formula; symmetry; case; theory; remark; result; expt.
magnesium tungsten nitride (MgWN2); P63/mmc; +1% biaxial strain in the (0001) plane; hybrid DFT (HSE06); doubtful: two programs disagree under PBEsol; mean electron effective mass 0.40 m_e; -
strontium zinc bismuth fluoride (SrZnBiF); P4/nmm; +1.5% biaxial strain in the (001) plane; Hartree-Fock; -; volume 25.7 Å³/atom; -
C2H8CdI2N4S2; P21/c; -; SG4; -; mean electron effective mass 0.90 m_e; -
Eu-Bi compound Eu3Bi2; R-3c; -; hybrid DFT (HSE06); doubtful; theoretical band gap 1.01 eV; -
Sc4InSeS2; P2/m; -; DFT (r2SCAN); -; volume 20.0 Å³/atom; -
Ba-Ag-Pd compound BaAg2Pd; Cmcm; -1.6% biaxial strain in the (100) plane; SG4; -; volume 23.3 Å³/atom; -
ScSbSeTe2; R-3m; -; r2SCAN+D3(BJ); -; formation energy -0.87 eV/atom; -
InBiSSe2; P3m1; -; DFT (r2SCAN); doubtful; mean electron effective mass 0.18 m_e; -
V2OH2F2; C2/c; +1.2% shear strain between [010] and [001]; DFT-PBEsol; -; mean electron effective mass 2.08 m_e; -
Ti; Pm-3n; -; DFT-PBEsol; -; net magnetic moment 0.37 μB/atom; -
Mg2La3Sn; Cmmm; -; DFT (r2SCAN); -; longest distance from La to its first shell of neighbours 3.943 Å; -
NbMoCu2Al4; P-4m2; -; v2-sregTM; -; density of states within about 0.4 eV of the Fermi level 0.623 states/eV per atom; -
calcium indium antimonide (CaIn2Sb); P4/mmm; -; rev-vdW-DF2; -; volume 27.0 Å³/atom; -
Ca3SiO; Imma; -1% uniaxial strain along [100]; DFT (LDA); -; volume 19.4 Å³/atom; unstrained Ca3SiO (Pnma): volume 20.98 Å³/atom (diffraction)
barium iron tantalum oxide (Ba2FeTaO6); P4/mmm; P4/mmm order with 67% unlike pairs; DFT (r2SCAN); not the ground state; "density 7.485 g/cm³; mean distance to the nearest neighbour 2.172 Å; lattice constant a 5.770 Å; lattice constant c 4.047 Å"; -
CI2Se4; Pna21; -; r2SCAN+rVV10; doubtful: it includes the strain energy of another functional's geometry; formation energy 0.12 eV/atom; -
zinc sulfide (ZnS); P63mc; -; DFT (r2SCAN); -; "lattice constant a 3.809 Å; lattice constant c 43.55 Å; density 4.139 g/cm³; mean distance to the nearest neighbour 2.332 Å; shortest distance from S to its first shell of neighbours 2.332 Å; longest distance from S to its first shell of neighbours 2.337 Å"; ZnS (phase not stated): density 4.08 g/cm³
zinc iron germanide (Zn2Fe3Ge); R-3m; -; PET-OMat-S (machine-learned potential); -; lowest optical phonon at the zone centre (negative if imaginary) 57.90 cm⁻¹; -
C4H9PO4Se; Pc; -; r2SCAN+D3(BJ)-ATM; -; volume 11.1 Å³/atom; -
Hf4Ti2SiGe3; Amm2; +1.2% uniaxial strain along [100]; DFT (r2SCAN); -; theoretical band gap 0.00 eV; -
PuSi2; I41/amd; -; optB88-vdW+SOC; not the ground state; net magnetic moment 1.52 μB/atom; -
strontium copper gold arsenide (Sr4CuAuAs2); I4mm; -; DFT (r2SCAN); -; "density 5.708 g/cm³; mean distance to the nearest neighbour 3.114 Å; lattice constant a 7.648 Å; lattice constant c 15.14 Å"; -
Zr3NbAl2C2; P3m1; +1% biaxial strain in the (0001) plane; BEEF-vdW; -; volume 16.8 Å³/atom; -
NbSn2S5Se; P3m1; -; RPA@r2SCAN; -; formation energy -0.74 eV/atom; -